| Formula | Space group | Case | Method | Remark | Result | observed |
|---|---|---|---|---|---|---|
| cubic In₃GaO | Pm-3m | at the lattice parameters of Y₃GaO | sX-LDA | - | calculated band gap 0.00 eV | - |
| tetragonal SrMnAgP | P4/nmm | - | PBEsol | - | average volume per atom 19.8 Å^3/atom | - |
| trigonal CaLa₂Se₃ | P-3m1 | - | PBEsol | - | electronic density of states near the Fermi level (within about 0.2 eV) 0.428 states/eV per atom | - |
| tetragonal Nb₄VRh₅ | P4/mmm | +0.75% (001) biaxial strain | PBEsol | - | electronic density of states near the Fermi level (within about 0.2 eV) 0.907 states/eV per atom; ⟨σ∥⟩ (tension positive) 2.645 GPa | - |
| tetragonal Co₂WSi₃ | P-4m2 | - | HSE06 | - | unit-cell edge length a 3.832 Å; c 5.394 Å; density ρ 8.091 g cm⁻³; ⟨dNN⟩ 2.341 Å; d_min(Si–first shell) 2.336 Å; distance from silicon to the furthest atom in its first coordination sphere 2.350 Å | - |
| orthorhombic Ag₂CuAl₆ | Immm | - | PBEsol | without LO-TO splitting | maximum zone-center phonon frequency (no LO-TO splitting) 301 cm⁻¹ | - |
| monoclinic Ti₂NbSiGe₅ | C2 | external pressure of 8 GPa | HSE06 | - | calculated band gap 0.00 eV | - |
| monoclinic MnWSe₄ | P2/c | - | PBEsol | - | density ρ 8.353 g cm⁻³; ⟨dNN⟩ 2.396 Å; unit-cell edge length a 5.421 Å; unit cell dimension b 6.919 Å; c 5.880 Å; conventional unit-cell parameter β 90.76 degrees | - |
| orthorhombic RuGe₂ | Cmce | - | r2SCAN | - | average volume per atom 16.1 Å^3/atom | - |
| trigonal PbV₂O₆ | P-31m | - | HSE06 | - | calculated band gap 1.25 eV | PbV2O6 (Pnma): band gap = 2.6 eV |
| trigonal Cd₇BeS₆Se₂ | P3m1 | - | DD-RSH-CAM | - | calculated band gap 2.03 eV | - |
| triclinic Cs₂CaSnO₄ | P-1 | chemically ordered, P-1 | PBEsol | - | E_form -1.93 eV per atom | - |
| trigonal TaWS₂Se₂ | P-3m1 | - | r2SCAN+D3(BJ)-ATM | - | average volume per atom 20.2 Å^3/atom | - |
| tetragonal ZrSnS₄ | P-4m2 | -1% uniaxial strain parallel to [001] | r2SCAN | - | total energy per atom referenced to zero strain 0.404 meV atom⁻¹; uniaxial normal stress (compression negative) -0.511 GPa | - |
| tetragonal InAlB₂P₄ | I-42m | - | MACE-MPA-0 (machine-learned potential) | - | stiffness matrix element C44 39.31 GPa; ν (Hill average) 0.314; Vickers hardness predicted by an empirical model 5.084 GPa; isotropic aggregate VP 5.915 km s⁻¹; vt (polycrystal) 3.081 km s⁻¹; θD^el 400.6 K | - |
| hexagonal TaVIr₆ | P-6m2 | - | r2SCAN | - | electronic density of states near the Fermi level (within about 0.2 eV) 0.341 states/eV per atom | - |
| tetragonal LaCoIn₅ | P4/mmm | - | TM | - | electronic density of states near the Fermi level (within about 0.2 eV) 0.398 states/eV per atom | - |
| rhombohedral Fe₄CoIn₂ | R-3m | -1.5% uniaxial strain parallel to [0001] | PBEsol | - | unit-cell edge length a 4.224 Å; c 18.03 Å; density ρ 9.155 g cm⁻³; ⟨dNN⟩ 2.432 Å; d_min(Co–first shell) 2.451 Å; distance from cobalt to the furthest atom in its first coordination sphere 2.615 Å | - |
| C15 ZrZn₂ | - | - | r2SCAN | - | density ρ 7.447 g cm⁻³; ⟨dNN⟩ 2.746 Å; unit-cell edge length a 7.343 Å; Zn-site bond length averaged over the 6 nearest neighbours 2.596 Å | density = 7.16 g/cm³ (cubic), a = 7.394 Å (MgCu2 type (C15)) |
| Ti2WC2 | P4/mbm | - | PET-MAD-S 1.6 (machine-learned potential) | - | average volume per atom 10.6 Å^3/atom | - |
| rhombohedral NiFe₃ | R-3m | - | MEAM (force field) | - | average volume per atom 11.6 Å^3/atom | - |
| CoFePdNi | P2/m | - | SevenNet-0 (machine-learned potential) | - | frequency of the lowest Γ-point optical mode (negative values denote imaginary frequencies) 70.86 cm⁻¹ | - |
| tetragonal CoNi₁₂Cu₃ | P4/mmm | - | EAM (force field) | - | K0 171 GPa | - |
| rhombohedral BaSnO₃ | R-3 | external pressure of 5 GPa | HSE06 | - | calculated band gap 4.67 eV | BaSnO3 (perovskite, Pm-3m) at ambient pressure: band gap = 3.1 eV |